First-principles data

Task: estimate the DFT-r2SCAN result for CeMnSi [P4/nmm].
Answer: V/N 18.5 Å³ per atom

Q: What does HSE06+D3(BJ) give for Mo2 Se6 Ti1 [P3m1, trigonal]?
A: The C33 is 71.84 GPa, the C44 is 25.98 GPa and the VRH Poisson's ratio is 0.220.

Task: estimate the DFT (LDA) result for As1 Ir1 Te1 [P2₁3, cubic].
Answer: V/N 19.1 Å³ per atom

Task: estimate the DFT-PBEsol result for CaAl2SiGeO8 [P3].
Answer: Hill shear modulus 41.51 GPa, modulus of elasticity (Hill average) 109.2 GPa, Γ-point frequency of the computational cell's topmost phonon branch 1112 1/cm, energy relative to the composition-weighted average of CaAl₂Si₂O₈ and CaAl₂Ge₂O₈ in their P3̄ forms 4.800 meV atom⁻¹, VRH Poisson's ratio 0.315 and aggregate compressional wave velocity VP 7.026 km s⁻¹

Task: estimate the DFT-PBEsol result for I1 O2 Pb1 Sb1 [Cmcm, orthorhombic] (remark: doubtful: two programs disagree under PBEsol).
Answer: conduction-band effective mass 0.41 m_e

Task: estimate the EAM (force field) result for Co2 Mo1 Ta3 [Fmm2, orthorhombic].
Answer: min. optical phonon freq. at Γ (imag. as negative) 83.55 1/cm

Task: estimate the DFT-PBEsol result for Ca1 Ge1 In1 [P3m1, trigonal].
Answer: V/N 25.0 Å³ per atom

Q: What does SevenNet-l3i5+D3(BJ) (machine-learned potential) give for Bi1 S6 Sb2 Sc1 [R3m, rhombohedral]?
A: The Hill shear modulus is 19.07 GPa, the modulus of elasticity (Hill average) is 49.11 GPa, the C11 is 82.60 GPa, the C12 is 30.37 GPa, the C13 is 23.95 GPa and the C33 is 44.37 GPa.

Task: estimate the DFT-PBEsol result for In1 Lu1 N4 Sc2 [I4/mmm, tetragonal] (remark: doubtful: two programs disagree under PBEsol).
Answer: hole effective mass (harmonic mean over directions) 0.381 m_e

Q: What does HSEsol+SOC give for Ag2 Cu3 Ta1 [P4mm, tetragonal] (at 16 GPa)?
A: The calculated band gap is 0.00 eV.

Task: estimate the DFT-HSE06 result for Al3 Ga2 Ta1 [P4̄m2, tetragonal].
Answer: V/N 16.9 Å³ per atom

Q: What does DFT-r2SCAN give for Mg1 P2 Rb4 [R3̄m, rhombohedral]?
A: The hole effective mass (harmonic mean over directions) is 2.446 m_e.

Q: What does DFT-r2SCAN give for Br1 F2 Na1 [P6₃/mmc, hexagonal] (at 16 GPa) (remark: doubtful)?
A: The average electronic part of the relative permittivity is 2.690 and the n_avg (long-wavelength limit, mean over directions) is 1.640.

Q: What does PET-OMAD-S (machine-learned potential) give for Ga1 N4 Ti3 [Pm3̄m, cubic]?
A: The isotropic aggregate VS is 5.521 km s⁻¹ and the θD from elastic constants is 866.3 K.

Task: estimate the DFT-HSE06 result for Ga2C [P-3m1].
Answer: formation energy 0.57 eV per atom

Task: estimate the PET-MAD-S 1.6 (machine-learned potential) result for Ge7 Sn3 [Imm2, orthorhombic].
Answer: bulk elastic modulus 53 GPa

Task: estimate the DFT-PBEsol result for LaSc2N [R-3m].
Answer: calculated band gap 0.00 eV

Experiment gives BaZrO3 (cubic perovskite, Pm-3m) a band gap of 4.76 eV (UV-visible transmittance).
Q: What does DD-RSH-CAM give for barium zirconium oxide (BaZrO₃) [I4/mcm, tetragonal]?
A: The calculated band gap is 5.95 eV.

Task: estimate the DFT-PBEsol result for CsRbS [R-3m].
Answer: bulk elastic modulus 16 GPa

Q: What does DFT-HSE06 give for Cu1 H2 Hf2 [I4/mmm, tetragonal] (remark: doubtful: it relaxed to a cell whose proportions differ from the given one's by over 8%)?
A: The calculated band gap is 0.00 eV.

Q: What does SevenNet-l3i5 (machine-learned potential) give for Mg1 O1 Y3 [Pmmm, orthorhombic]?
A: The min. optical phonon freq. at Γ (imag. as negative) is 49.10 1/cm.

Q: What does DFT-PBEsol give for Ti2PtPdGa2 [P-6m2] (at 12 GPa)?
A: The DOS within ~0.2 eV of EF is 0.571 states/eV per atom.

Q: What does mTASK give for Hg1 Se3 Te1 Zn3 [P3m1, trigonal]?
A: The conduction-band effective mass is 0.12 m_e.

Q: What does HSEsol give for Cd3 Mg6 Zn1 [Cm, monoclinic]?
A: The DOS within ~0.4 eV of EF is 0.273 states/eV per atom.